HfCuPd₃Zn intermetallic (space group No. 160) by N12 => DOS near E_F (about ±0.2 eV) 0.513 states/eV per atom
Ba₃Y intermetallic (space group No. 65) by PET-OMat-S (machine-learned potential) => lowest optical phonon frequency at Γ (imaginary shown as negative) 20.96 cm⁻¹
InGaAl2P3As (space group Cm) by DFT-PBEsol => static dielectric constant 12.3
barium lead sulfide (Ba₂PbS₃) (space group No. 164) by DFT-r2SCAN => crystal density 5.174 g/cm3, mean distance to the closest neighbouring atom 3.119 angstrom, cell length a 4.450 angstrom, lattice parameter c 10.82 angstrom, avg. NN distance at the Ba site (6 neighbors) 3.176 angstrom
yttrium rhodium platinum boride (YRh₂PtB) (space group No. 123) by rev-vdW-DF2 => mean atomic volume 14.9 A^3/atom
YRhAuIn intermetallic (space group No. 47) by MACE-MPA-0 (machine-learned potential) (remark: doubtful: it relaxed to a cell whose proportions differ from the given one's by over 8%) => ΔE_f -0.60 eV per atom
SrSnO3 (space group Imma), +6.75% shear strain between [001] and [100] by DFT-r2SCAN => static dielectric constant 17.0 [measured: unstrained SrSnO3 (perovskite, Pnma): static permittivity = 18 (ceramic, 293 K, at 1 MHz)]
SnAgIn intermetallic (space group No. 129) by optB88-vdW => DOS near E_F (about ±0.2 eV) 0.348 states/eV per atom
Ca2NiPd (space group Fm-3m), on the lattice of Ca2PtPd by WC (remark: doubtful) => net magnetic moment μ 0.00 μ_B/atom
thorium thallium indium fluoride (ThTlInF₆) (space group No. 174) by SevenNet-l3i5 (machine-learned potential) (remark: doubtful: the cell and its end members may not have kept one structure) => ΔE_mix vs. P6̄2m ThTl₂F₆ and P6̄2m ThIn₂F₆ -2.313 meV per atom
barium scandium silver oxide (Ba₂ScAgO₄) (space group No. 123) by DFT (LDA) => mean atomic volume 16.9 A^3/atom
Si3C (space group Imm2) by DFT-r2SCAN => crystal density 2.670 g/cm3, mean distance to the closest neighbouring atom 2.001 angstrom, cell length a 3.414 angstrom, cell length b 11.51 angstrom, lattice parameter c 6.093 angstrom, avg. NN distance at the Si site (4 neighbors) 2.214 angstrom
cesium copper lead fluoride (Cs₂CuPbF₆) (space group No. 225), lattice parameters set to Cs₂AgPbF₆ values by DFT-PBEsol => net magnetic moment μ 0.10 μ_B/atom
scandium telluride (ScTe) (space group No. 194) by DFT-HSE06 (remark: without LO-TO splitting) => top zone-centre optical mode 225 cm⁻¹
Ti₂GeN (space group No. 166) by DFT (LDA) (remark: without LO-TO splitting) => top zone-centre optical mode 635 cm⁻¹
Ca2VO3 (space group Immm), +1.6% uniaxial strain along [010] by DFT-HSE06 => cell length a 3.258 angstrom, cell length b 4.709 angstrom, lattice parameter c 9.738 angstrom, crystal density 3.980 g/cm3, mean distance to the closest neighbouring atom 2.254 angstrom, minimum first-shell coordination distance d_min of O 2.214 angstrom
SrCu₂Ga intermetallic (space group No. 12) by DFT-r2SCAN => DOS near E_F (about ±0.2 eV) 0.442 states/eV per atom, avg. Fermi velocity v_F 6.666 10⁵ m/s
magnesium mercury zinc sulfide (Mg₂HgZnS₄) (space group No. 160) by vdW-DF2 => orientationally averaged effective hole mass (harmonic average) 0.443 m₀
orthorhombic CsPbBr3 (space group Pnma), -1.6% uniaxial strain along [010] by DFT-r2SCAN (remark: without LO-TO splitting) => top zone-centre optical mode 148 cm⁻¹
Hf2Zr2Al3 (space group P6/mmm) by HISS => DOS near E_F (about ±0.2 eV) 0.301 states/eV per atom
wurtzite CdTe (space group No. 186), (112̄0)-plane biaxial strain: +2% by SevenNet-l3i5 (machine-learned potential) (remark: without LO-TO splitting) => top zone-centre optical mode 127 cm⁻¹ [measured: unstrained CdTe (F-43m): highest zone-centre phonon = 141 cm⁻¹ (Raman scattering)]
Sn₂SiGe₃ (space group No. 156) by PET-OMat-S (machine-learned potential) => shear modulus (VRH average) 31.92 GPa, VRH Young's modulus 79.07 GPa, elastic tensor component C11 96.04 GPa, elastic tensor component C12 29.82 GPa, elastic tensor component C13 23.46 GPa, elastic tensor component C33 108.0 GPa
ordered Mg₀.₅Hg₀.₅Se (space group No. 8) by DFT (LDA) => mean atomic volume 26.2 A^3/atom
GeSbF5 (space group C2/c) by sX-LDA => calculated minimum direct energy gap 3.291 eV